DFT results

Crystal  Symmetry  System  Method  Remark  Result  measured
ScTeI  P3m1, no. 156  neutral antisite Te on the I sublattice, pure-element reservoirs, 27-atom supercell  r2SCAN+D3(BJ)  -  ΔE_f 1.7 eV  -
MgIr₂In  P4/mmm, no. 123  neutral interstitial H, pure-element reservoirs, 32-atom supercell  PET-OMat-S (machine-learned potential)  -  ΔE_f -0.1 eV  -
FeF₃  I4₁/amd, no. 141  Mn-on-Fe substitution, site fraction 1/8  LDA  doubtful: it includes the strain energy of another functional's geometry  substitution energy -1.1 eV  -
TiMnSe₄  C2/m, no. 12  -  HSE06  -  largest single-site spin moment (m_max) 3.719 Bohr magnetons  -
Zr₆CuAs₂  P6̄2m, no. 189  -  r2SCAN  -  volume per atom 20 A^3/atom  -
BaTiO₃  Amm2, no. 38  Se-on-Ti substitution, site fraction 1/6  GW (G0W0 from r2SCAN)  doubtful: the cells may differ in a second way, such as a distortion that only some of them made, so their differences needn't come from the stated change  calculated width of the largest electronic gap close to E_F 4.227 eV; calculated energy separation between the highest filled and lowest empty states 4.227 eV  undoped BaTiO3 (P4mm): band gap = 3.1 eV (powder, diffuse reflectance)
Sn₃GeS₂Se₆  P3m1, no. 156  neutral antisite Ge on the S sublattice (site 1 of 2), 36-atom host supercell  HSE06+D3(BJ)  -  calculated width of the largest electronic gap close to E_F 0.213 eV; calculated energy separation between the highest filled and lowest empty states 0.000 eV  -
HfSnS2Te2  Imma  Sb substituting for Te, 1 in 8  PBEsol  -  density of states within about 0.4 eV of the Fermi energy 0.335 states/eV per atom  -
NiTi  P31m, no. 157  -  SCAN  -  magnetic moment per atom 0.2 μB/atom  -
Ta₇MoSi₄  Imma, no. 74  distant dopant pair  r2SCAN  -  minimum distance between the two molybdenum atoms 4.536 Å  -
ReOF2  -  Bi substituting for Re in a sheet, 1 in 8  HSEsol  -  calculated energy separation between the highest filled and lowest empty states 0.799 eV  -
Mo₂GaC MAX phase  -  Ag-on-Mo substitution, Ag doping level: 25%  BEEF-vdW  -  density of states within about 0.4 eV of the Fermi energy 0.615 states/eV per atom  -
purple plague (AuAl2)  Fm-3m  Na substituting for Al, 1 in 32  r2SCAN  -  a 6.030 Å; average bond length at the dopant site (4 nearest neighbors) 2.728 Å; volume change per atom 0.975 %  -
Sc₃Hf₂ZrN₆  C2/m, no. 12  (010) face, film thickness 14.3 Å  optB88-vdW  -  calculated electronic band gap 0.0 eV  -
BaSrCdPBi  Cmc2₁, no. 36  (110) face, film thickness 13.3 Å  HISS  -  valence band maximum below the vacuum level 3.0 eV  -
Ga₄AlAs₄Sb  R3m, no. 160  (112̄0) face, film thickness 8.1 Å  r2SCAN+rVV10  -  E_surf 0.8 J m⁻²  -
La₂Ir  P3̄m1, no. 164  (101̄0) face, film thickness 14.6 Å  r2SCAN  -  density of states within about 0.2 eV of the Fermi energy 0.959 states/eV per atom  -
BaCaAg2As2  P-3m1  Pb substituting for Ag, 1 in 8  PBEsol  -  substitution energy 1.4 eV  -
Tm₂Au₂In  P4/mbm, no. 127  -  HSE06  -  density of states within about 0.2 eV of the Fermi energy 0.517 states/eV per atom; spin polarisation of the electronic states near the Fermi level -8.87 %; largest single-site spin moment (m_max) 2.025 Bohr magnetons  -
AuAsTe  Pnma, no. 62  (110) face, film thickness 8.5 Å  PBEsol  -  avg. NN distance r_NN 2.521 Å; height difference between the highest and lowest nuclei in the film 6.905 Å; smallest interatomic separation 2.403 Å  -
CdZnSe2  I-42d  neutral Zn-on-Cd antisite, 32-atom cell, from the pure elements  TM  doubtful: it includes the strain energy of another functional's geometry  ΔE_f 0.0 eV  -
Sc₃MnC₃  Cmcm, no. 63  -  HSE06  -  calculated electronic band gap 0.0 eV  -
CaRu2O6  P-31m  -  PBEsol  -  formation enthalpy -1.5 eV/atom  -
Y₆CoCu₅  C2/m, no. 12  Li-on-Cu substitution (site 2 of 3), site fraction 1/10  r2SCAN+rVV10  -  density of states within about 0.4 eV of the Fermi energy 0.662 states/eV per atom  -